DFT results

gamma-GaSe by PET-OMat-S+D3(BJ) (machine-learned potential) => volume per atom 24.5 A^3/atom [measured: GaSe (P63/mmc): volume 24.24 Å³/atom (diffraction)]